We ran r²SCAN+U on F7 La1 Ni1 (#4) and found that its calculated VBM–CBM gap is 2.49 eV.

When m-HfO2 with 1 F, 3 O and 1 Si added and 1 Hf removed (q = −1, structure 612856) is calculated with DFT-r2SCAN, the energy change from the start is -2.84 eV.

When Ba1 F6 Zr1 (#67) is calculated with DFT-r2SCAN, the formation energy per atom is -4.16 eV/atom.

We ran r²SCAN+rVV10 on 2H-SiC (P63mc) and found that its net spin moment is 0.00 μB/atom.

We ran r²SCAN+rVV10 on Mo2 S7 Zn1 (100) (#113) and found that its surface formation energy is 0.29 J/m².

We ran r²SCAN+D4 on Ag1 Cu1 I2 (#156) and found that its net spin moment is 0.00 μB/atom.

When Ba2 F1 O3 Y1 (#129) is calculated with DFT-r2SCAN, the cell volume per atom is 18.6 Å^3/atom.

We ran DFT-r2SCAN on BaNiAs (Pnma) and found that its D_calc is 6.13 g/cm³, its E_compound − E_competing phases is 9 meV per atom, its E_coh is 4.07 eV/atom and its DOS at the Fermi level is 0.65 per eV per atom.

When SnO:Na (N_Na = 10^18.8 cm⁻³, T_growth = 700 °C, anion share = 1) is calculated with r²SCAN, the log10 p (cm^-3) is 19.38, the acceptor depth is 0.0606 eV, the log10 of the compensating charge concentration in cm⁻³ is 12.96, the log₁₀ of the solubility C_sol in cm⁻³ is 20.13 and the supersaturation of the dopant is -0.378 eV.

We ran DFT-PBE on Mo1 V1 (#129) and found that its cell volume per atom is 14.5 Å^3/atom.

When LAU-type SiO2 at 290 K and 3 bar (20% Xe in Kr, emptied to 0.02 bar) is calculated with the DFT code (rVV10), the working capacity Δq is 0.143 mmol/g.

We ran DFT-r2SCAN on L21 Ni2TaAl and found that its net spin moment is 0.00 μB/atom.

When La1 Ni1 Sn1 (#62) is calculated with DFT-r2SCAN, the formation energy per atom is -0.65 eV/atom.

We ran r²SCAN+rVV10 on Cu3TaTeSe2S (Cm) and found that its net spin moment is 0.00 μB/atom.

We ran DFT-r2SCAN on Ni12Sn3Te2 (I4mm) and found that its elongation of the equilibrium crystal shape is 1 and its formation energy at a particle size of 5 nm is -0.025 eV/atom.

When La1 Ni9 Y2 (#166) is calculated with DFT-r2SCAN, the D_calc is 8.09 g/cm³, the E_compound − E_competing phases is 5 meV per atom, the E_coh is 4.82 eV/atom and the DOS at the Fermi level is 0.81 per eV per atom.

When interstitial O in half-Heusler TiNiSn (F-43m) is calculated with DFT-r2SCAN, the binding energy Eb of one inserted O atom is 1.53 eV, the partial atomic volume of a single added O atom is 12.2 Å3 and the change in total magnetic moment of the cell on adding one O atom is 0.00 Bohr magnetons.

When Al2 B4 V1 (#166) is calculated with DFT-r2SCAN, the net spin moment is 0.00 μB/atom.

When Ba1 Pd3 (#166) is calculated with DFT-r2SCAN (remark: the magnetic order is undecided), the maximum magnetic moment on an individual atom is 0.11 Bohr magnetons, the saturation magnetic polarisation Js is 0.04 T, the absolute spin polarisation at the Fermi level is 12 % and the energy gain of the FM state over the most stable alternative spin configuration is 1 meV per magnetic atom.

When Mg2 Zr1 (#194) is calculated with DFT-r2SCAN, the net spin moment is 0.45 μB/atom.

When Br1 Fe1 Y1 (#164) is calculated with r²SCAN+rVV10, the D_calc is 5.28 g/cm³, the E_compound − E_competing phases is 44 meV per atom, the E_coh is 4.52 eV/atom and the DOS at the Fermi level is 0.32 per eV per atom.

When ZnCl2 (P42/nmc) is calculated with rev-vdW-DF2, the cell volume per atom is 24.1 Å^3/atom. In the lab, ZnCl2 (P21/c) shows a volume of 25.33 Å³/atom (diffraction).

When Ga1 I1 Y1 (#164) is calculated with r²SCAN+rVV10, the calculated VBM–CBM gap is 0.00 eV.

When Ac1 Al1 Pd1 Si2 (#107) is calculated with DFT-r2SCAN, the net spin moment is 0.00 μB/atom.

We ran DFT-r2SCAN on As1 V1 (#63) and found that its formation energy per atom is -0.66 eV/atom.

We ran DFT-r2SCAN on Al6 Nb30 O1 Sn18 (#189) (non-spin-polarized) and found that its cell volume per atom is 18.5 Å^3/atom.

When ThSi (Pnma) is calculated with DFT-PBE, the calculated VBM–CBM gap is 0.00 eV.

We ran r²SCAN+rVV10 on H1 Hg1 Pd3 (#221) and found that its formation energy per atom is -0.22 eV/atom.

We ran r²SCAN+rVV10 on tetragonal LaC2 (I4/mmm) and found that its surface energy of the most stable facet and termination is 0.81 J/m² and its Φ (lowest-energy face, lowest-energy termination) is 2.27 eV.

When Ba2 Mg1 Sb2 (#62) is calculated with r²SCAN+rVV10, the formation energy per atom is -1.15 eV/atom.

When the B-type NiSi2 contact to 2.5 × 10²⁰ cm⁻³ doped Si with 1/3 monolayer of Sn in atomic plane 1 is calculated with PBE, the energy barrier for electrons is 0.388 eV, the separation work is 2.22 J/m², the penetration of EF into the bands of the slab is 0.00 eV and the log10 of ρc for the p-type contact is -8.90 Ω cm².

We ran DFT-PBE on the (10-11) surface of LiGaGe (P63mc) and found that its surface formation energy is 0.69 J/m².